First-principles data

When Ti2HfBaO7 in Imma is calculated with r²SCAN, the lattice parameter a is 6.894 Å, the cell parameter along the b axis is 7.394 Å, the c is 10.63 Å, the ρ is 6.416 g/cm^3, the mean nearest-neighbour distance is 2.017 Å and the smallest first-neighbour distance of titanium is 1.812 Å.

We ran MACE-MPA-0 (machine-learned potential) on Al4NP2As in R3m and found that its isotropic shear modulus μ (Hill approximation) is 35.12 GPa, its Young's modulus (Voigt–Reuss–Hill average) is 93.90 GPa, its elastic stiffness c11 is 134.6 GPa, its elastic stiffness c12 is 73.18 GPa, its elastic stiffness c13 is 63.64 GPa and its elastic stiffness c33 is 204.0 GPa.

When Sr2TiFeO6 in P4/mmm is calculated with PBEsol, the formation enthalpy is -2.68 eV per atom.

We ran GFN1-xTB (tight binding) on rock-salt aluminium arsenide in Fm-3m and found that its energy relative to zinc blende is -87.63 meV atom⁻¹.

When Al2SeS in P-6m2 is calculated with PET-MAD-S 1.6 (machine-learned potential) (remark: doubtful: it includes the strain energy of another functional's geometry), the total energy with respect to the P-3m1-ordered phase is -0.702 meV atom⁻¹.

When Pb3Sn3C4Ge2 in P3m1 is calculated with LDA, the density of states N(E) averaged over approximately E_F ± 0.4 eV is 0.254 states/eV per atom.

When TiSSe in P3m1 is calculated with LDA (remark: doubtful: it includes the strain energy of another functional's geometry), the formation enthalpy is -1.34 eV per atom.

We ran modified Tersoff (force field) on open-framework elemental silicon (Si24) and found that its volume per atom is 21.9 Å³/atom. Measurements on Si (Fd-3m) find a volume of 20.02 Å³/atom (300 K, diffraction).

When AlVTe4 in P-6m2 is calculated with WC, the net spin moment is 0.14 Bohr magnetons per atom.

We ran MACE-MPA-0+D3(BJ) (machine-learned potential) on Al2BiLaO6 in P-3m1 and found that its elastic stiffness c44 is 108.6 GPa.

We ran PBEsol on Ni5PtFe2 in Pmmm (under biaxial strain of -1.2% in the (100) plane) and found that its density of states N(E) averaged over approximately E_F ± 0.2 eV is 0.810 states/eV per atom, its spin polarisation in the vicinity of the Fermi level is -58.53 %, its maximum site-projected spin moment is 2.887 Bohr magnetons, its energy difference ΔE with respect to the unstrained lattice is 3.329 meV atom⁻¹ and its mean in-plane normal stress in the tension-positive convention is -3.839 GPa.

When ZnCdGaAl3O8 in R3m (+1.5% biaxial strain in the (0001) plane, other dimensions held) is calculated with LDA, the calculated smallest direct gap is 2.738 eV.

When ZrSiO4 in I-4m2 is calculated with GW (G0W0 from PBE), the calculated smallest direct gap is 5.359 eV.

We ran GLLB-SC on GeSi11 in Pmm2 (remark: doubtful) and found that its average electron effective mass is 0.27 mₑ.

When WSO6 in P4mm is calculated with LDA+U (remark: doubtful: it relaxed to a cell whose proportions differ from the given one's by over 8%), the volume per atom is 11.6 Å³/atom.

When FeB2N3 in R32 (-2.4% biaxial (0001) strain at constant perpendicular cell length) is calculated with rev-vdW-DF2, the maximum site-projected spin moment is 0.686 Bohr magnetons, the energy difference ΔE with respect to the unstrained lattice is 23.44 meV atom⁻¹ and the mean in-plane normal stress in the tension-positive convention is -18.09 GPa.

We ran r²SCAN on B6N5P in Cm and found that its volume per atom is 6.8 Å³/atom.

When Al2ScBN4 in Cm (at the lattice parameters of GaAl2BN4) is calculated with PBE+D3(BJ), the mean nearest-neighbour distance is 1.799 Å and the ⟨d⟩ from the Sc site to its 4 NNs is 2.208 Å.

When InYN2 in P3m1 is calculated with LDA (remark: doubtful), the reciprocal of the direction-averaged inverse hole effective mass is 2.352 mₑ.

We ran MS2 on Bi2Fe2LiNa in P4mm and found that its net spin moment is 0.69 Bohr magnetons per atom.

When InSbPAs in Pmm2 (under biaxial strain of +1.5% in the (010) plane) is calculated with PBEsol, the longest P–neighbour distance in the first coordination sphere is 3.122 Å and the strain along the (010) plane normal is -0.732 %.

When TiZrPbSrO6 in Pmm2 (uniaxial strain ε = +1.5% along [001]) is calculated with HSE06, the calculated smallest direct gap is 4.332 eV.

When HgMgSeTe in P3m1 (at the lattice parameters of CdHgSeTe) is calculated with PET-MAD-S 1.6 (machine-learned potential) (remark: without LO-TO splitting), the highest-frequency Γ mode without LO–TO splitting is 271 cm-1.

When NiPtW2 in Pmmm (under biaxial strain of +1.5% in the (001) plane) is calculated with PBE, the lattice parameter a is 2.742 Å, the cell parameter along the b axis is 4.054 Å, the c is 5.362 Å, the ρ is 17.31 g/cm^3, the mean nearest-neighbour distance is 2.615 Å and the smallest first-neighbour distance of nickel is 2.681 Å.